Simulation summary

| compound | space group | system | expt. | method | result |
|---|---|---|---|---|---|
| Th4GeAs3 | Pm-3m | - | - | PBEsol | E$_{form}$ -1.24 eV/atom |
| BaK$_{2}$Na$_{2}$Sb$_{2}$ | R$\bar{3}$m | element: Ba | - | r2SCAN, harmonic | lowest zone-centre optical mode frequency calculated with r2SCAN (negative if imaginary) 61 1/cm; max. phonon frequency at q = 0 (r2SCAN, without NAC) 178 1/cm; lowest wavenumber of the cell-doubling phonons calculated with r2SCAN (negative if imaginary) 10 1/cm; softest unstable phonon frequency calculated with the r2SCAN functional (negative, or 0 if there is none) 0 1/cm; upper limit of the r2SCAN phonon spectrum 190 1/cm; mode-averaged phonon frequency ω$_{avg}$ from the r2SCAN meta-GGA 99 1/cm |
| KVMoO6 | P-1 | - | - | HSE06 | computed E$_{g}$ (direct) 4.06 eV |
| AlAs$_{2}$AuLi$_{2}$ | Ibam | - | - | r2SCAN+rVV10 | frequency of the lowest Γ-point optical mode 21 1/cm; highest phonon frequency at Γ with the non-analytical term correction 369 1/cm |
| NbON | Pmmn | - | - | r2SCAN+D4 | E$_{form}$ -1.90 eV/atom |
| AcAlO$_{3}$ | Pm$\bar{3}$m | - | - | r2SCAN | bulk modulus 203 GPa |
| LaPt$_{2}$Si$_{2}$Sr | P$\bar{6}$m2 | - | - | r2SCAN | crystal density 8.17 g cm⁻³; formation energy ΔE$_{cp}$ relative to the most competing phases 84 meV per atom; cohesive energy per atom 5.49 eV/atom; density of states at the Fermi energy 0.70 per eV per atom |
| Cs2TiO3 | Cmcm | - | - | HSE06 | computed E$_{gap}$ 5.11 eV |
| BaPtSr | F$\bar{4}$3m | - | - | r2SCAN | computed E$_{gap}$ 0.00 eV |
| PbThSe | I4/mmm | - | - | r2SCAN | net magnetic moment μ 0.00 μB per atom |
| BaAl2O(BO3)2 | R32 | - | - | r2SCAN | E$_{form}$ -3.06 eV/atom |
| Ba$_{3}$LuO$_{9}$Sb$_{2}$ | Immm | gap: G0W0, wavelength: 285, thickness: 500 | - | r2SCAN with independent particles and G0W0's gap, at long wavelengths | static refractive index in the independent-particle approximation 2.05; IPA birefringence Δn(0) in the static limit 0.015 |
| bartelkeite (PbFeGe$_{3}$O$_{7}$(OH)$_{2}$·H$_{2}$O) | - | - | - | r2SCAN+U | net magnetic moment μ 0.00 μB per atom |
| BrSbSe | Pnma | - | - | optB86b-vdW | volume per atom 28.8 Å³ per atom |
| NaNbO2 | P63/mmc | temperature: 300, bands: hse06, carriers: holes, doping: 19 | - | strained cells' levels (r2SCAN, without spin-orbit coupling) | DP constant for holes 3.0 eV |
| CK$_{2}$N$_{2}$ | C2/m | - | - | HSE06 | computed E$_{g}$ (direct) 4.61 eV |
| AgAs$_{2}$Ca$_{2}$Na | Pmc2$_{1}$ | - | - | HSE06 | volume per atom 22.9 Å³ per atom |
| Lu2HBr2 | R-3m | - | - | r2SCAN+rVV10 | volume per atom 22.1 Å³ per atom |
| BaZrN2 | P4/nmm | - | - | r2SCAN+rVV10 | volume per atom 18.1 Å³ per atom |
| CoGaLa$_{2}$O$_{6}$ | R$\bar{3}$ | temperature: 300 | - | PBEsol | proportion of heat-carrying phonon scattering caused by 4-phonon interactions at room temperature (Peierls-Boltzmann equation, DFT-PBEsol) 20 %; phonon mean free path at 50% cumulative lattice thermal conductivity at room temperature (BTE, PBEsol) 2.1 nm |
| AsAu$_{2}$Ba$_{2}$Si | P$\bar{6}$m2 | - | - | r2SCAN | crystal density 7.77 g cm⁻³; formation energy ΔE$_{cp}$ relative to the most competing phases 33 meV per atom; cohesive energy per atom 3.94 eV/atom; density of states at the Fermi energy 0.50 per eV per atom |
| L21 InMnNi$_{2}$ | - | - | ordered moment = 3.7 μB (for Mn, 15 K, XMCD), saturation moment per atom = 1.1 μB (powder, ground-state spontaneous magnetisation) | PBE | largest site-resolved magnetic moment 3.54 μ_B; saturation magnetisation μ_0M_s 0.89 T; magnitude of the spin polarisation P at the Fermi energy 33 %; energy of the lowest non-ferromagnetic order relative to the ferromagnetic state 52 meV per magnetic atom |
| half-Heusler IrSnTa | - | - | - | r2SCAN | crystal density 13.75 g cm⁻³; formation energy ΔE$_{cp}$ relative to the most competing phases -182 meV per atom; cohesive energy per atom 6.73 eV/atom |
| CaF$_{8}$Sn$_{3}$ | Ia$\bar{3}$ | - | - | r2SCAN+rVV10 | crystal density 4.32 g cm⁻³; formation energy ΔE$_{cp}$ relative to the most competing phases 23 meV per atom; cohesive energy per atom 4.53 eV/atom |
| Cd$_{2}$Hg$_{2}$Na$_{11}$ | C222 | - | - | r2SCAN | spectral width of the hyperbolic region 0.00 eV; C* 7; L* colour parameter 92; CIELAB red–green component -1; CIELAB yellow-blue coordinate b* 7; minimum plasma frequency over polarization directions 3.86 eV |
| Br$_{2}$ClIPb$_{2}$ | Pmc2$_{1}$ | - | - | r2SCAN+rVV10 | crystal density 6.62 g cm⁻³; formation energy ΔE$_{cp}$ relative to the most competing phases 14 meV per atom; cohesive energy per atom 3.06 eV/atom |
| Mg$_{3}$NiSn$_{3}$Zn | Cm | - | - | r2SCAN, for the best-conducting or the mean polarisation | lowest plasmon energy for the most conductive or the average polarisation 13.35 eV |
| CaGe$_{2}$Pd$_{2}$ | I4/mmm | element: Ge | - | PBEsol, harmonic | softest optical mode frequency at q = 0 in GGA-PBEsol (negative if unstable) 72 1/cm; highest Γ-point phonon frequency without LO-TO splitting (PBEsol) 235 1/cm; lowest phonon frequency at cell-doubling q-points (PBEsol, negative if imaginary) 42 1/cm; GGA-PBEsol frequency of the leading phonon instability (negative, 0 if absent) 0 1/cm; ω$_{max}$ (PBEsol phonons) 239 1/cm; PBEsol mean phonon frequency ⟨ω⟩ 143 1/cm |
| AuCl$_{6}$IRb$_{2}$ | Cmmm | - | - | r2SCAN+rVV10 | volume per atom 33.7 Å³ per atom |
| RbCdF3 | R-3 | - | - | r2SCAN | volume per atom 19.0 Å³ per atom |
| BCdO$_{3}$Tl | P2$_{1}$3 | - | - | HSE06 | computed E$_{g}$ (direct) 4.14 eV; computed E$_{gap}$ with SO coupling 3.83 eV; crystal density 6.27 g cm⁻³; formation energy ΔE$_{cp}$ relative to the most competing phases 40 meV per atom |
| CaCu$_{3}$Zn$_{2}$ | P6/mmm | - | - | PBEsol | crystal density 6.53 g cm⁻³; density of states at the Fermi energy 0.35 per eV per atom |